At the PBEsol level, Ag2TaNbO6 (R3) (at 6 GPa) shows a unit-cell parameter a of 5.421 Å, a cell length c of 13.68 Å, a mass density of 8.381 g/cm³, a ⟨d$_{NN}$⟩ of 2.038 Å and an avg. NN distance at the Ag site (3 neighbors) of 2.307 Å.

According to PBE, Mg3Al4 (C2/m) (+2% biaxial strain in the (001) plane) has a theoretical energy gap of 0.0 eV.

At the rSCAN level, RuFe$_{3}$C$_{4}$ (R3) shows a theoretical minimum direct band gap of 0.544 eV.

According to LAK, Sn$_{2}$InN (P6$_{3}$/mmc) (on the lattice of Ti2InN) has a D(E) averaged from about 0.2 eV below to about 0.2 eV above E$_{F}$ of 0.254 states/eV per atom.

According to SevenNet-0 (machine-learned potential), Y$_{2}$HfGeO$_{7}$ (Cm) (+1.6% uniaxial strain along [010]) has a strain energy per atom of 0.728 meV per atom and an applied uniaxial stress (σ > 0 for tension) of 0.962 GPa.

According to optB86b-vdW, KCo$_{2}$In$_{9}$ (P6/mmm) (+3% biaxial strain in the (10-10) plane) has a theoretical energy gap of 0.0 eV.

At the PBEsol level, φ-AgIn$_{2}$ (I4/mcm) (+3.6% biaxial strain in the (100) plane) shows a cell length c of 5.791 Å, a mass density of 8.397 g/cm³, a ⟨d$_{NN}$⟩ of 2.923 Å, a shortest center-to-vertex distance in the In coordination polyhedron of 2.937 Å, a largest In–ligand distance in the first coordination shell of 3.759 Å and a relative change in the (100) interplanar spacing of -3.980 %. Experimentally, unstrained AgIn2 (CuAl2 type, I4/mcm) has a = 6.883, c = 5.615 Å.

According to PBE, Ba$_{2}$CaTi$_{3}$O$_{9}$ (Amm2) (-1.5% biaxial strain in the (001) plane) (remark: doubtful) has a hole eff. mass (directional harmonic avg.) of 1.367 m_e.

At the SevenNet-0 (machine-learned potential) level, HfPd5 (F-43m) (remark: without LO-TO splitting) shows a highest optical phonon frequency at Γ of 341 cm-1.

According to PBE, InAlO$_{3}$ (Cm) (on the lattice of ScAlO3) has a ⟨d$_{NN}$⟩ of 1.885 Å and a first-shell ⟨d⟩ at the In site of 2.094 Å.

According to PBEsol, GaAlN2 (R-3m) has a static ε$_{r}$ of 30.

According to GW (G₀W₀@PBEsol), full-Heusler TaFe2Al (Fm-3m) (remark: doubtful: the step to a band edge, which was taken from another method's bands, may not hold here) has a theoretical energy gap of 0.5 eV.

According to PBE, Ti$_{6}$CN$_{5}$ (C2/m) (+2.25% biaxial strain in the (100) plane) has a V/N of 10 Å3/atom.

At the PBE level, HfZrSi2O8 (I-4m2) (+2.4% uniaxial strain along [100]) (remark: without LO-TO splitting) shows a highest optical phonon frequency at Γ of 969 cm-1. In the lab, unstrained HfZrSi2O8 (alloy, I41/amd) shows a highest zone-centre phonon of 1014 cm⁻¹ (Raman spectroscopy).

According to PBEsol, CuZnO$_{2}$ (Cm) (at 12 GPa) has a D(E) averaged from about 0.2 eV below to about 0.2 eV above E$_{F}$ of 0.688 states/eV per atom.

At the PBE level, antiperovskite Cr$_{3}$GaN (Pm$\bar{3}$m) shows a V/N of 11 Å3/atom.

According to PBEsol, ordered Cd$_{2}$In$_{0.5}$Ga$_{0.5}$O$_{3}$ (P2/m) has a V/N of 13 Å3/atom.

At the TPSS level, Cd$_{3}$SeTe$_{2}$ (P3m1) shows an effective mass of electrons of 0.06 m_e.

According to LAK, Zn$_{3}$SiO$_{5}$ (R3m) (remark: doubtful: it includes the strain energy of another functional's geometry) has a formation energy from the elements of -2.0 eV/atom.

According to rVV10, AlBAs$_{2}$ (P3m1) has a mass density of 4.301 g/cm³, a ⟨d$_{NN}$⟩ of 2.248 Å, a unit-cell parameter a of 3.602 Å and an avg. NN distance at the As site (3 neighbors) of 2.278 Å.

At the LDA level, HgI (F$\bar{4}$3m) (remark: doubtful: it includes the strain energy of another functional's geometry) shows a total energy with respect to the I4/mmm structure of 355.5 meV per atom.

At the r2SCAN level, TlHg$_{3}$ (Pm$\bar{3}$m) shows a theoretical energy gap of 0.0 eV.

According to PBE, Y$_{2}$LuScO$_{6}$ (P3m1) (+1.5% biaxial strain in the (0001) plane) has a unit-cell parameter a of 3.638 Å, a cell length c of 11.39 Å, a mass density of 6.283 g/cm³, a ⟨d$_{NN}$⟩ of 2.230 Å, a shortest center-to-vertex distance in the Y coordination polyhedron of 2.179 Å and a largest Y–ligand distance in the first coordination shell of 2.607 Å.

According to PET-OMat-S (machine-learned potential), a sheet of HfVSe2Te2 has a formation energy from the elements of -0.8 eV/atom.